Calculated properties

According to DFT (r2SCAN), berthierite (FeSb₂S₄) (at 4 GPa) has a calculated lowest direct bandgap of 0.871 eV.
According to HSE06@PBE, α-tellurium dioxide (+1.6% biaxial strain in the (001) plane) has a calculated lowest direct bandgap of 3.902 eV. When unstrained TeO2 (alpha-TeO2 (paratellurite), P41212) is measured, the smallest direct gap is 3.79 eV (powder, diffuse reflectance spectroscopy).